Calculated properties

Calculations on Al2BiLaO6 [P4_2/mcm] with DFT-PBEsol yield an average electron effective mass of 0.45 m_e.
Calculations on Ga5Al3Se8 [P3m1] (+2% biaxial strain in the (0001) plane, other dimensions held) with r2SCAN+rVV10 yield a mh* (harmonic average over directions) of 0.409 m_e.
With revTPSS, we obtain for ordered Sn0.5Si0.5O2 [I4_1/a] a computed lowest direct band-gap energy E_dir of 2.209 eV.
Calculations on ordered YSc0.5Ga0.5N2 [P2/m] (using the Y2ScInN4 cell parameters) with DFT-PBEsol yield an average nearest-neighbour interatomic distance of 2.312 Å and an average distance from the Ga site to its 6 nearest neighbors of 2.318 Å.
Calculations on MnCl2 [C2/m] (+1.5% shear strain between [010] and [100]) with LDA+U yield a maximum local spin moment of 4.569 μB.
Calculations on Chevrel-phase Mo6LiSe8 [R-3] with DFT-PBEsol yield a unit cell dimension a of 9.508 Å, a c of 11.31 Å, a calculated density of 6.833 g/cm³, an average nearest-neighbour interatomic distance of 2.523 Å, a shortest center-to-vertex distance in the Se coordination polyhedron of 2.512 Å and a largest Se–ligand distance in the first coordination shell of 2.635 Å.
Calculations on rocksalt tantalum monocarbide [Fm-3m] (-1% (001) biaxial strain) with DFT-PBE yield a N(E) within ~0.2 eV of EF of 0.310 states/eV per atom, an average band velocity magnitude at EF of 9.750 10⁵ m/s, a ΔE vs. the undeformed cell of 6.173 meV/atom and a mean in-plane stress σ∥ (positive = tensile) of -8.955 GPa.
With PBE0@PBE, we obtain for ordered Ge0.5Si0.5O2 [I-4] a computed Eg of 7.30 eV.
Calculations on TiTaC2 [P4/mmm] with DFT-PBE yield a N(E) within ~0.2 eV of EF of 0.300 states/eV per atom, an average band velocity magnitude at EF of 6.758 10⁵ m/s, a ħω_p (directional average) of 6.235 eV, an intraband plasma frequency ωp (E ∥ ab) of 6.235 eV, a Drude ħω_p (c-axis component) of 6.235 eV and a ρ0λ averaged over transport directions of 9.360 10⁻¹⁶ Ω m².
With PET-MAD-S 1.6 (machine-learned potential), we obtain for WMoO6 [P4/mmm] (P4/mmm order with 67% unlike pairs) an energy relative to the Fm-3m ordering of -2.238 meV/atom.
Experimentally, BaZrO3 (perovskite, Pm-3m) at ambient pressure has a static permittivity of 40 (ceramic). With DFT-PBE, we obtain for cubic BZO (external pressure of 1.5 GPa) (remark: doubtful) a static εr of 74.3.
Calculations on Sn2SSe [Pmm2] (+2% biaxial strain in the (001) plane) with r2SCAN+SOC yield a ΔE vs. the undeformed cell of 6.083 meV/atom and a mean in-plane stress σ∥ (positive = tensile) of 1.832 GPa.
Calculations on ZrSSe [C2/m] with r2SCAN+D3(BJ) (remark: doubtful) yield a mh* (harmonic average over directions) of 0.356 m_e.
In the lab, NbN (Fm-3m) shows a density of 8.4 g/cm³ (NaCl type) and a = 4.392 Å (fcc, stoichiometric). Calculations on NbN [Fm-3m] with DFT-PBE yield a calculated density of 8.202 g/cm³, an average nearest-neighbour interatomic distance of 2.212 Å, a unit cell dimension a of 4.424 Å and a closest interatomic contact involving niobium of 2.212 Å.
Calculations on PtHfSe4 [P2/m] (-1% (100) biaxial strain) with PBE+D3(BJ) yield a V/N of 22.1 A^3/atom.
Calculations on BaAlGe [P-6m2] with DFT-PBEsol yield a N(E) within ~0.2 eV of EF of 0.561 states/eV per atom and an average band velocity magnitude at EF of 4.476 10⁵ m/s.
With LAK, we obtain for HfZr2TaN4 [P4mm] (on the lattice of HfZr2VN4) a computed Eg of 0.00 eV.
With MS2, we obtain for Ga5NiLu3 [P-62m] a V/N of 17.6 A^3/atom.
With PET-OMAD-S (machine-learned potential), we obtain for Cs2CuSbBr6 [P4/mmm] (remark: without LO-TO splitting) a highest optical phonon frequency at Γ of 150 cm⁻¹.
With DFT-PBE, we obtain for PdPtSi [P-62m] (under biaxial strain of -1.5% in the (0001) plane, other dimensions fixed) a softest optical mode frequency at q = 0 (negative if unstable) of 57.40 cm⁻¹.
Experimentally, PrO2 (Fm-3m) at ambient pressure has an ordered moment of 0.6 μB (for Pr, low temperature, approximate value). Calculations on fluorite PrO2 [Fm-3m] (at 12 GPa) with DFT-r2SCAN yield a N(E) within ~0.2 eV of EF of 1.510 states/eV per atom, an average band velocity magnitude at EF of 0.915 10⁵ m/s, a near-EF spin polarization of 100 % and a maximum local spin moment of 1.194 μB.
With MACE-MPA-0 (machine-learned potential), we obtain for ZrHf2NbN4 [Cmmm] (+2.4% uniaxial strain along [010], other dimensions held) a ΔE vs. the undeformed cell of 9.795 meV/atom and an applied uniaxial stress (σ > 0 for tension) of 10.72 GPa.
Calculations on Ga5InP5As [P3m1] (uniaxial [0001] strain of +2%) with revPBE yield a ΔE vs. the undeformed cell of 3.634 meV/atom and an applied uniaxial stress (σ > 0 for tension) of 2.564 GPa.
With DFT-PBEsol, we obtain for PdCeCd [P-62m] a computed Eg of 0.00 eV.
Calculations on Sc2GeSiO7 [Cm] with DFT-PBEsol yield a computed Eg of 4.51 eV.
With DFT-PBEsol, we obtain for WCuKN2 [P-4m2] a unit cell dimension a of 3.664 Å, a c of 6.151 Å, a calculated density of 6.324 g/cm³ and an average nearest-neighbour interatomic distance of 2.195 Å.
When LaLuO3 (Pnma) is measured, the optical gap is 5.6 eV (at an unstated temperature, on a single crystal). Calculations on lanthanum lutetium oxide (LaLuO3) [P3m1] (-0.8% (0001) biaxial strain) with GW (G0W0@PBE) (remark: doubtful: the result may have an error that comes from the set-up or the analysis) yield a computed lowest direct band-gap energy E_dir of 5.155 eV.
Measurements on Li (Fm-3m) find a volume of 21.35 Å³/atom (diffraction). Calculations on fcc metallic lithium with PBE+D3 yield a V/N of 18.9 A^3/atom.
With DFT-r2SCAN, we obtain for BiInSb2Te6 [R3m] a computed Eg of 0.00 eV.
Calculations on SnCdO2 [P4mm] (using the MgSnO2 cell parameters) with RPBE yield a computed Eg of 0.51 eV.
Calculations on Ba2BiTaO6 [P4/mmm] with DFT (LDA) yield an E_form of -2.74 eV atom⁻¹.
Calculations on In3Ag [P4/mmm] with DFT-r2SCAN yield a V/N of 23.2 A^3/atom.